Calculations on NiPtMn₆ in P4/mmm with PBE (remark: doubtful: it includes the strain energy of another functional's geometry) yield an enthalpy of formation of 0.0 eV/atom. Calculations on In₂KCSb in P4mm with r2SCAN yield an enthalpy of formation of 0.4 eV/atom. With PBE+U, we obtain for Rh₄Eu₃Si₁₆ in I4/mmm an enthalpy of formation of -0.4 eV/atom. With PET-OMAD-S (machine-learned potential), we obtain for Ir₆GeSi₂ in P6̄ an enthalpy of formation of -0.2 eV/atom. Calculations on AuK₂SbCl₆ in Fm3̄m with r2SCAN yield an enthalpy of formation of -1.3 eV/atom. With PBEsol, we obtain for SnNiCu₂ in Pm an enthalpy of formation of -0.1 eV/atom. In the lab, SnNiCu2 (alloy, Fm-3m) shows a formation enthalpy of -56.39 kJ/mol (298 K, tin solution drop calorimetry). With PBEsol, we obtain for Zr₂CoNaF₁₁ in C2/m (remark: doubtful: it includes the strain energy of another functional's geometry) an enthalpy of formation of -3.2 eV/atom. With SCAN, we obtain for Al₂In₄N₃Sb₃ in Cm (remark: doubtful: it includes the strain energy of another functional's geometry) an enthalpy of formation of -0.1 eV/atom. With rSCAN, we obtain for CuPt-ordered Ga2PAs in R3m an enthalpy of formation of -0.5 eV/atom. Calculations on TaNiH in Amm2 with r2SCAN (remark: doubtful: it includes the strain energy of another functional's geometry) yield an enthalpy of formation of 0.0 eV/atom. Calculations on WNbO₅ in Pmmm with r2SCAN (remark: doubtful: it includes the strain energy of another functional's geometry) yield an enthalpy of formation of -2.6 eV/atom. Calculations on Ni₂RhFe in Pmm2 with PBE yield an enthalpy of formation of -0.1 eV/atom. Calculations on MoTaW2 in P4/mmm with SevenNet-0 (machine-learned potential) yield an enthalpy of formation of -0.2 eV/atom. With PBEsol, we obtain for Y2HfGeO7 in Cm an enthalpy of formation of -3.2 eV/atom. Calculations on Sr2SnHfO6 in Fm-3m with MACE-MPA-0 (machine-learned potential) yield an enthalpy of formation of -3.0 eV/atom. With PBE, we obtain for Cu₅Nb in P6₃22 an enthalpy of formation of 0.2 eV/atom. With PBE, we obtain for SnPb in I4̄m2 an enthalpy of formation of 0.1 eV/atom. Calculations on Ru₆LiP₄ in P6̄m2 with PBE yield an enthalpy of formation of -0.5 eV/atom. With PBEsol, we obtain for MoTiSr₃O₇ in I4mm an enthalpy of formation of -2.9 eV/atom. With PBEsol, we obtain for HfCuBaO₄ in I4mm an enthalpy of formation of -2.4 eV/atom. Calculations on Ca2AlTaO6 in P4/mmm with MACE-MPA-0 (machine-learned potential) yield an enthalpy of formation of -3.2 eV/atom. With PBEsol, we obtain for ordered HfGe₀.₅Si₀.₅O₄ in I4̄ an enthalpy of formation of -3.0 eV/atom. Calculations on Zn₂MgO₃ in Cmc2₁ with PBEsol yield an enthalpy of formation of -1.9 eV/atom. Calculations on RuNi in P4/mmm with PBE yield an enthalpy of formation of 0.2 eV/atom. With PBEsol+D3(BJ), we obtain for In₂CuAgSe₄ in Ama2 (remark: doubtful: it includes the strain energy of another functional's geometry) an enthalpy of formation of -0.2 eV/atom. With TPSS, we obtain for NiTiGe in P4/nmm (remark: doubtful: it includes the strain energy of another functional's geometry) an enthalpy of formation of -0.7 eV/atom. With PBEsol, we obtain for TaBaO₃ in Pm3̄m an enthalpy of formation of -3.0 eV/atom. Calculations on ordered RuGe₀.₇₅Si₀.₂₅ in R3 with PBE yield an enthalpy of formation of -0.3 eV/atom. Calculations on RuSnSr₂O₆ in I4/m with r2SCAN+rVV10 (remark: doubtful: it includes the strain energy of another functional's geometry) yield an enthalpy of formation of -2.3 eV/atom. With PBEsol, we obtain for ordered Ge₀.₅Sn₀.₅O₂ in P6̄m2 an enthalpy of formation of -1.4 eV/atom. Calculations on HfTi2N3 in P-3m1 with LDA (remark: doubtful: it includes the strain energy of another functional's geometry) yield an enthalpy of formation of -2.1 eV/atom. With PBE+D3(BJ), we obtain for Mg2SbCl in R3m an enthalpy of formation of -0.7 eV/atom.